With rVV10, we obtain for C10H10Cl2N2Pd (C2/m) an enthalpy of formation of -0.18 eV/atom.
Calculations on Ge3Sc2Se3Te3 (R3m) (biaxially strained by +3.6% in the (0001) plane) with rev-vdW-DF2 yield an electronic density of states near the Fermi level (within about 0.4 eV) of 0.304 states/eV per atom, a strain energy E_s of 17.60 meV atom⁻¹ and a ⟨σ_∥⟩ (tension positive) of 2.846 GPa.
Calculations on C22H10Cl4N2 (P-1) (under 1.5 GPa pressure) with DFT-LDA yield a CBM effective mass of 1.77 m_0.
Calculations on ZrMo7 (P4/mmm) with PET-MAD-S 1.6 (machine-learned potential) (remark: without LO-TO splitting) yield a highest optical phonon frequency at Γ of 248 cm-1.
Calculations on Co5CuP (P4/mmm) with HSE (remark: doubtful: it includes the strain energy of another functional's geometry) yield an enthalpy of formation of -0.07 eV/atom.
With DFT-LDA, we obtain for Mn3Sn (Pm-3n) (remark: not the ground state) an electronic density of states near the Fermi level (within about 0.2 eV) of 1.663 states/eV per atom, a spin polarisation in the vicinity of the Fermi level of 40.15 % and a largest atomic spin magnetic moment of 0.879 μB. In experiments on Mn3Sn (P63/mmc), the ordered moment is 2.54 μB (single crystal, for Mn, single-crystal neutron diffraction at 300 K).
With GGA-PBEsol, we obtain for PbTiO3 (R3c) a strong-absorption onset (α = 10 μm⁻¹) of 3.118 eV, a reflectivity at 589 nm of 25.25 %, an index of refraction at 589 nm of 3.020, a 589 nm extinction coefficient of 0.003, an index of refraction at 193 nm of 2.515 and a 193 nm extinction coefficient of 2.071. In the lab, PbTiO3 (tetragonal, P4mm) shows a refractive index of 2.75 (at 589 nm).
Calculations on Sc2GaF9 (P-3m1) (uniaxially strained by -1.2% along [0001]) with HSE yield a mean strain normal to the load axis of 0.479 %.